First-principles data

Within r2SCAN, WC-type RuB is found to have a D_calc of 9.24 g/cm3, a formation energy ΔE_cp relative to the most competing phases of -58 meV/atom, an E_coh of 6.60 eV atom⁻¹ and a Fermi-level density of states of 0.25 per eV per atom.
Within r2SCAN+rVV10, TlAgCdTe3 (Cm) is found to have a D_calc of 6.46 g/cm3, a formation energy ΔE_cp relative to the most competing phases of 58 meV/atom and an E_coh of 2.63 eV atom⁻¹.
Ba2Cu2CoO2S2 (I4/mmm) was studied in r2SCAN, where its net spin moment equals 0.00 μB/atom.
Ti2Pd2Au (Cmcm) was studied in r2SCAN, where its calculated band gap E_g equals 0.00 eV.
MgCd4O5 (I-4) was studied in HSE06, where its calculated lowest direct bandgap equals 1.63 eV.
Within r2SCAN+U, Zn3Mo2O8(TeO3) (C2/m) is found to have an elastic shear modulus of 38 GPa and a Young's modulus (Y) of 102 GPa.
Within r2SCAN, Zr3FeCo8 (R3m) is found to have a bulk modulus B_0 of 173 GPa.
Within r2SCAN+rVV10, NaAsS2 (P21/c) is found to have a calculated band gap E_g of 1.52 eV. Experimentally, NaAsS2 (P21/c) has a band gap of 2.23 eV.